Simulation summary

PBEsol predicts that Hf2Al3 in Fdd2 has a ΔH_f of -0.43 eV per atom.
MACE-MPA-0 (machine-learned potential) predicts that Co2GaGe in Fm-3m has a ΔH_f of -0.18 eV per atom.
PET-OMat-S (machine-learned potential) predicts that NbW3 intermetallic in Immm, No. 71 has a ΔH_f of -0.04 eV per atom.
PBEsol gives InTe in P63/mmc a ΔH_f of -0.27 eV per atom. Experimentally, InTe (I4/mcm) has a formation enthalpy of -17.2 kcal/mol (298 K).
SevenNet-0 (machine-learned potential) predicts that scandium(III) telluride in I4_1md, No. 109 has a ΔH_f of -1.02 eV per atom.
RPA@r2SCAN predicts that NaRhSe2 in R-3m has a ΔH_f of -0.82 eV per atom.
r2SCAN gives hafnium zirconium nitride (Hf3Zr3N2) in R32, No. 155 (m/n superlattice, m = 1, n = 1) a ΔH_f of -1.07 eV per atom.
SevenNet-0 (machine-learned potential) predicts that anti-CdI2-type Ti2O in P-3m1 has a ΔH_f of -1.85 eV per atom.
PBEsol gives titanium tin sulfide (TiSnS4) in I-4, No. 82 (m/n superlattice, m = 1, n = 1) a ΔH_f of -0.67 eV per atom.
RPA@r2SCAN gives rutile germanium dioxide in P4_2/mnm, No. 136 a ΔH_f of -1.88 eV per atom. In the lab, GeO2 (P42/mnm) shows a formation enthalpy of -580.1 kJ/mol, or -2.004 eV/atom (298.15 K).
TM predicts that Cd2Zn2SSeTe2 in P-4, No. 81 (m/n superlattice, m = 2, n = 2) (remark: doubtful: it includes the strain energy of another functional's geometry) has a ΔH_f of -0.45 eV per atom.
r2SCAN predicts that RhSnPb intermetallic in Pba2, No. 32 (m/n superlattice, m = 2, n = 2) has a ΔH_f of -0.25 eV per atom.
r2SCAN gives indium(I) selenide in R-3m, No. 166 a ΔH_f of -0.38 eV per atom.
SCAN+rVV10 gives Ir4GaSn2Pb in P-6m2 (2 + 2 superlattice) a ΔH_f of -0.07 eV per atom.
r2SCAN predicts that cerium tin oxide (CeSnO4) in P4/mmm, No. 123 (m/n superlattice, m = 1, n = 1) has a ΔH_f of -2.53 eV per atom.
PBEsol gives aluminum gallium telluride (AlGaTe3) in Imm2, No. 44 (m/n superlattice, m = 1, n = 1) a ΔH_f of -0.30 eV per atom.